Calculated properties

Experiment gives Zr2N2Se (P63/mmc) a = 3.64, c = 13.164 Å. Calculations on hexagonal Zr2N2Se (P6_3/mmc, No. 194) with DFT-r2SCAN yield an a of 3.655 Å, a cell length c of 13.26 Å, a mass density of 6.269 g cm⁻³, a mean distance to the closest neighbouring atom of 2.306 Å and an avg. distance from Se to its 12 NNs of 3.071 Å.
Calculations on neutral C_i in orthorhombic Ru2Co3NiAl6 (Pmmm, No. 47) (24-atom supercell) with PBEsol+DMFT yield a largest persistent d-electron local moment in the paramagnet of 0.246 μ_B and a max. d-shell μ_inst of 1.401 μ_B.
Calculations on Te_Br (site 1 of 2) in triclinic SbBrCl3 (P1, No. 1) (1-in-6 replacement) with r2SCANh yield a computed highest occupied to lowest unoccupied eigenvalue gap of 1.821 eV, a total spin magnetic moment of the cell of 1 μ_B and a maximum site-projected spin moment of 0.581 μ_B.
With SCAN+rVV10, we obtain for the monoclinic MgCu2SiSSe3 (010) surface (Cm, No. 8) (t_film = 11.9 Å) (remark: doubtful: it includes the strain energy of another functional's geometry) a surface energy γ of 0.71 J m⁻².
Calculations on Ga substituting for In (14-fold site) in SrCaLa2In4 (R-3m) (1 in 16) with r2SCAN-L yield a DOS within ~0.4 eV of E_F of 0.664 states/eV per atom.
With DFT-HSE06, we obtain for neutral As_Cd in tetragonal BeCdGe2As4 (I-4, No. 82) (32-atom supercell) a computed highest occupied to lowest unoccupied eigenvalue gap of 0.000 eV.
Calculations on monoclinic In8Te2Se3S3 (Pm, No. 6) with HSE06+D3(BJ) yield a computed width of the largest electronic gap close to E_F of 1.277 eV and a computed highest occupied to lowest unoccupied eigenvalue gap of 1.277 eV.
Calculations on As_Se (2-fold site) in monoclinic PtTeSe4 (C2/m, No. 12) (1-in-24 replacement) with optB88-vdW (remark: doubtful: it includes the strain energy of another functional's geometry) yield an energy of substitution of 0.14 eV.
With DFT-r2SCAN, we obtain for the rhombohedral NiB4 (11-20) surface (R-3m, No. 166) (t_film = 7.2 Å) a mean distance to the closest neighbouring atom of 1.725 Å, a film thickness (nucleus to nucleus) of 5.645 Å and a closest atom–atom distance of 1.619 Å.
With DFT-PBEsol, we obtain for the B19′ NiTi (100) surface (t_film = 11.3 Å) an E_vac − E_F of 3.22 eV.
With r2SCAN+D4, we obtain for InGaS3 (P61) (remark: doubtful: it includes the strain energy of another functional's geometry) a formation energy per atom of -0.87 eV atom⁻¹.
With r2SCAN+D3(BJ)-ATM, we obtain for MgZrRh (P4/nmm) a formation energy per atom of -0.56 eV atom⁻¹.
Calculations on CaTiIr2Ge (I-4m2) with PET-OMAD-S (machine-learned potential) (remark: without LO-TO splitting) yield a highest Γ-point phonon frequency of 286 1/cm.
Calculations on the (100) surface of BaZn3Ga (I4mm) (9.0 Å film) with r2SCAN+D3(BJ)-ATM+SOC yield a surface energy γ of 0.92 J m⁻².
With mTASK, we obtain for the (010) surface of TiSi2C3 (Imm2) (9.6 Å film) an EA of 4.71 eV.
Calculations on CdZn2Se3 (Cc) with Stillinger-Weber (force field) yield a volume per atom of 24.3 Å³ per atom.
With DFT-PBEsol, we obtain for V2CoRu (P4/mmm) a magnetization M of 0.60 μ_B/atom.
Experimentally, CuSbS2 (phase not stated) has an electron affinity of 3.43 eV (measured ionisation energy minus 300 K indirect gap, XPS and optical absorption). With sX-LDA, we obtain for the (110) surface of monoclinic CuSbS2 (copper antimony disulfide) (C2/c, No. 15) (t_film = 14.7 Å) (remark: doubtful: this k-mesh is coarse for a metal) an EA of 4.76 eV.
Calculations on B_C in monoclinic CsC2O2 (C2/m, No. 12) (1-in-16 replacement) with DFT-HSE06 (remark: doubtful: it relaxed to a cell whose proportions differ from the given one's by over 8%) yield a computed width of the largest electronic gap close to E_F of 2.653 eV, a computed highest occupied to lowest unoccupied eigenvalue gap of 1.459 eV, a total spin magnetic moment of the cell of 1 μ_B and a maximum site-projected spin moment of 0.109 μ_B.
Calculations on the (110) surface of Pt4Pd4Zn (I4/mmm) (17.4 Å film) with DFT (LDA) yield an E_vac − E_F of 5.51 eV.
Calculations on Ta5Mo3 (P4/mmm) with DFT-r2SCAN yield an a of 3.233 Å and a cell length c of 13.00 Å.
Calculations on the (11-20) surface of BaVF6 (R-3m) (11.1 Å film) with DFT-r2SCAN yield a magnetization M of 0.12 μ_B/atom.
With DFT-r2SCAN, we obtain for the monoclinic YO2 (010) surface (C2/m, No. 12) (t_film = 7.4 Å) a surface energy γ of 1.46 J m⁻².
Calculations on rhombohedral In7Te10 (R32, No. 155) with vdW-DF2 (remark: doubtful: it includes the strain energy of another functional's geometry) yield a formation energy per atom of -0.25 eV atom⁻¹.